Simulation summary

Crystal, Symmetry, Case, Method, Remark, Result, experiment
Cs3WO3F3, No. 146, -, DFT-PBEsol, -, Hill shear modulus 9.21 GPa; isotropic Young's modulus in the Voigt–Reuss–Hill (VRH) scheme 25.14 GPa; C11 45.20 GPa; C12 30.00 GPa; C13 25.24 GPa, -
MgHgZn3S5, R3m, -, PET-MAD-S 1.6 (machine-learned potential), -, average volume per atom 21 Å³/atom, -
CuCN, No. 183, -, HSE06+D3, -, average volume per atom 18 Å³/atom, -
V10CuAg, No. 12, -, DFT (LDA), doubtful: it includes the strain energy of another functional's geometry, mixing energy relative to V5Ag and V5Cu in the Cmmm structure 7.274 meV/atom, -
CaCu4P2, No. 166, "+1% biaxial strain in the (0001) plane, other dimensions held", DFT-HSE06, -, mean density of states in a window of roughly ±0.2 eV centred on E_F 0.093 states/eV per atom; energy difference ΔE with respect to the unstrained lattice 2.459 meV/atom; avg. in-plane stress (+ = tension) 2.507 GPa, -
Li3As, No. 225, -, MS0, -, average volume per atom 14 Å³/atom, Li3As (P63/mmc): volume = 16.27 Å³/atom (diffraction)
Mg3Cu2Ag3, No. 189, on the lattice of Mg3Pd2Ag3, DFT-PBEsol, -, mean density of states in a window of roughly ±0.2 eV centred on E_F 0.318 states/eV per atom, -
MgHg2Zn3S6, P3m1, at 0.5 GPa, DFT-PBEsol, without LO-TO splitting, ω_max(Γ) 384 cm⁻¹, -
MoPt3, No. 194, -, MACE-MPA-0 (machine-learned potential), -, ΔH_f -0.3 eV atom⁻¹, -
Pb2SSe, I41/amd, -, DFT-r2SCAN, -, theoretical smallest direct gap 0.659 eV, "PbS0.5Se0.5 (alloy, Fm-3m): band gap = 0.33 eV (300 K)"
BiSbSTe2, Cm, -, DFT (LDA), -, direction-averaged hole mass m_h (harmonic mean) 0.254 m_e, -
Ag2CuTaTe4, No. 111, -, vdW-DF2, doubtful, electron band mass 1.09 m_e, -
Fe, No. 225, at 7.5 GPa, PET-OMAD-S (machine-learned potential), -, compression modulus 338 GPa, Fe (Im-3m) at ambient pressure: bulk modulus = 170 GPa (isothermal)
SrSi2, P4332, -, DFT-r2SCAN, -, "speed of sound (longitudinal, polycrystalline) 5.695 km s⁻¹; polycrystalline transverse sound velocity 3.216 km s⁻¹; θ_D from elastic constants 372.8 K", "Debye temperature = 380 K (polycrystal, from elastic constants, quoted from Hashimoto et al.)"
AlBAsSb, No. 160, at 4 GPa, DFT-HSE06, -, mean density of states in a window of roughly ±0.2 eV centred on E_F 0.226 states/eV per atom; average v_F 11.92 10⁵ m/s, -
Al5As3Se3, No. 25, -, PET-MAD-S 1.6 (machine-learned potential), -, compression modulus 49 GPa, -
Sr3AsIBr2, No. 123, -, PET-MAD-S 1.6 (machine-learned potential), -, average volume per atom 37 Å³/atom, -
LiZn2GaS4, I-42m, at 5 GPa, DFT-r2SCAN, -, theoretical energy gap 3.4 eV, -
ScInAl2N4, C2/m, -, PET-OMat-S (machine-learned potential), -, ΔH_f -0.9 eV atom⁻¹, -
ordered GaTe0.5Se0.5, No. 160, -1.5% biaxial strain in the (0001) plane, HSE06+D3, -, theoretical energy gap 1.7 eV, "GaTe0.5Se0.5 (alloy, monoclinic, C2/m): band gap = 1.8 eV (nanostructure, photoluminescence)"
RbCrF6, No. 148, -, PET-OMat-S (machine-learned potential), -, lowest zone-center optical phonon frequency (negative if imaginary) 60.47 cm⁻¹, -
MnAlSi, I4mm, -, PET-OMat-S (machine-learned potential), -, Hill shear modulus 130.4 GPa; isotropic Young's modulus in the Voigt–Reuss–Hill (VRH) scheme 314.7 GPa; C11 301.4 GPa; C12 120.2 GPa; C13 117.4 GPa; C33 294.2 GPa, -
Pb4ZnS3Se2, No. 160, on the lattice of Pb4CdS3Se2, MACE-MPA-0 (machine-learned potential), without LO-TO splitting, ω_max(Γ) 246 cm⁻¹, -
LaNiSi, No. 43, -, SCAN+rVV10, -, theoretical energy gap 0.0 eV, "LaNiSi (I41md): band gap = 0 eV (a metal, no gap)"
Mg2CdZnO4, No. 115, "+3% biaxial strain in the (001) plane, other dimensions held", DFT-PBEsol, -, energy difference ΔE with respect to the unstrained lattice 16.17 meV/atom; avg. in-plane stress (+ = tension) 6.788 GPa, -
Ba4BiAsO8, No. 65, -, r2SCANh, -, theoretical smallest direct gap 3.017 eV, -
Ba3Sc2Cu2O5Se2, No. 139, -, DFT-PBEsol, -, theoretical energy gap 1.5 eV, "band gap = 3.09 eV (powder, diffuse reflectance)"
FrCsAt2, No. 123, -1.6% biaxial strain in the (001) plane, optB86b-vdW, -, energy difference ΔE with respect to the unstrained lattice 2.182 meV/atom; avg. in-plane stress (+ = tension) -0.425 GPa, -
SrPtO3, Imma, -1% biaxial strain in the (100) plane, DFT-HSE06, -, average volume per atom 12 Å³/atom, -
ordered Al0.75In0.25As, No. 215, -, BLYP, doubtful, static ε_r 14, -
ordered Ba0.5Ca0.5F, No. 166, -, DFT (LDA), without LO-TO splitting, ω_max(Γ) 336 cm⁻¹, -
Al4P2AsSb, No. 38, +0.75% biaxial strain in the (001) plane, M06-2X, -, theoretical energy gap 3.4 eV, -